{"compound": "La2Pd4Ga3Si", "space_group": "C222, No. 21", "system": "Si_Ga^× (4-fold site), 30-atom cell", "method": "r²SCAN", "N(E) within ~0.4 eV of E_F [states/eV per atom]": 0.539}
{"compound": "Co4NiCu", "space_group": "P3m1", "system": "(11-20) surface, 4.9 Å film", "method": "vdW-DF", "remark": "doubtful: it includes the strain energy of another functional's geometry", "specific surface energy [J/m²]": 2.41}
{"compound": "La6In2CO", "space_group": "Fm-3m, No. 225", "system": "N_C, 1 in 4", "method": "r2SCAN+rVV10", "N(E) within ~0.4 eV of E_F [states/eV per atom]": 0.509}
{"compound": "orthorhombic perovskite KNbO3", "system": "Si_O (6-fold site), 1 in 18", "method": "HSE06", "remark": "doubtful", "calculated max. energy gap near E_F [eV]": 1.294}
{"compound": "ferroelectric LiNbO3", "space_group": "R3c, No. 161", "system": "Pd_Li, 1 in 14", "method": "WC", "net spin magnetization integrated over the cell [μB]": 1, "largest local spin magnetic moment μ_spin [μB]": 0.716}
{"compound": "HfNbRh6", "space_group": "P-6m2", "method": "HSE06", "N(E) within ~0.4 eV of E_F [states/eV per atom]": 0.618}
{"compound": "Cr3Si", "space_group": "Pm-3n", "system": "Ir substituting for Cr, 1 in 24", "method": "AM05", "N(E) within ~0.4 eV of E_F [states/eV per atom]": 0.762}
{"compound": "chalcopyrite AgAlS2", "space_group": "I-42d", "method": "HSE06", "calculated max. energy gap near E_F [eV]": 3.160, "calculated occupied-unoccupied gap [eV]": 3.160, "observed": "band gap = 3.13 eV (single crystal, room-temperature gap)"}